cubic HgTe (F-43m, #216) (under biaxial strain of +1% in the (110) plane) was studied in DFT-r2SCAN, where its calculated band gap equals 0.00 eV. Measurements on unstrained HgTe (F-43m) find a band gap of 0.0 eV (300 K). Within DFT-r2SCAN, LaYCuZn (P4mm, #99) (cell parameters taken from LaYAuZn) is found to have a N(E) within ~0.2 eV of E_F of 0.927 states/eV per atom, a mean magnitude of the group velocity on the Fermi surface of 3.139 10⁵ m/s, a ħω_p (directional average) of 3.911 eV, a Drude plasma frequency for light polarized in the basal plane of 4.163 eV, an unscreened plasma frequency along c of 3.351 eV and a direction-averaged resistivity scaling figure of merit (ρ_0λ) of 14.07 10⁻¹⁶ Ω m². Within spline MEAM (force field), bcc Mo (ε_[110] = +1%, uniaxial) is found to have a cell volume per atom of 16.0 Å³ per atom. Experimentally, unstrained Mo (Im-3m) has a volume of 15.59 Å³/atom (diffraction). Within SevenNet-0 (machine-learned potential), CsLiMnTe2 (I-4m2, #119) (under biaxial strain of -1.6% in the (001) plane) (remark: not the ground state; without LO-TO splitting) is found to have a highest Γ-point phonon frequency of 262 cm⁻¹. stannite-type Cu2ZnSiTe4 (ε_[110] = +0.75%, uniaxial) was studied in PET-OMAD-S (machine-learned potential), where its cell volume per atom equals 26.2 Å³ per atom. Within DFT-PBEsol, MgPb2SSe2 (P3m1) is found to have a cell volume per atom of 24.7 Å³ per atom. SnGe13 (I-4m2, #119) was studied in DFT-r2SCAN, where its a-axis length equals 4.059 Å, its unit cell dimension c equals 40.22 Å, its mass density equals 5.327 g/cm^3 and its mean nearest-neighbour distance equals 2.477 Å. ScIrCoGa (F-43m, #216) was studied in BEEF-vdW, where its bulk modulus B equals 165 GPa. Within DFT-PBEsol, Cs6OTe2 (P-3m1, #164) is found to have a cell volume per atom of 40.7 Å³ per atom. Fr2AgGaF6 (Fm-3m) (+0.75% biaxial strain in the (111) plane) was studied in DFT-r2SCAN (remark: without LO-TO splitting), where its highest Γ-point phonon frequency equals 497 cm⁻¹. La2Co2PbSi (P4mm, #99) was studied in DFT-PBEsol (remark: without LO-TO splitting), where its highest Γ-point phonon frequency equals 314 cm⁻¹. 2H-VSe2 was studied in DFT-PBEsol (remark: doubtful: it includes the strain energy of another functional's geometry), where its enthalpy of formation equals -0.71 eV per atom. Within rigid-ion Morse (force field), alpha-Li2O is found to have a lowest q = 0 optical phonon frequency ν_opt (minus sign if imaginary) of 487.4 cm⁻¹. KSnSe2S (P-1, #2) was studied in DFT-HSE06 (remark: doubtful: it relaxed to a cell whose proportions differ from the given one's by over 8%), where its calculated band gap equals 2.37 eV. Within DFT-HSE06, TiTa2WN4 (P3m1, #156) is found to have a cell volume per atom of 10.2 Å³ per atom. Within DFT-r2SCAN, Ca2BiCl (R-3m, #166) is found to have an enthalpy of formation of -1.58 eV per atom.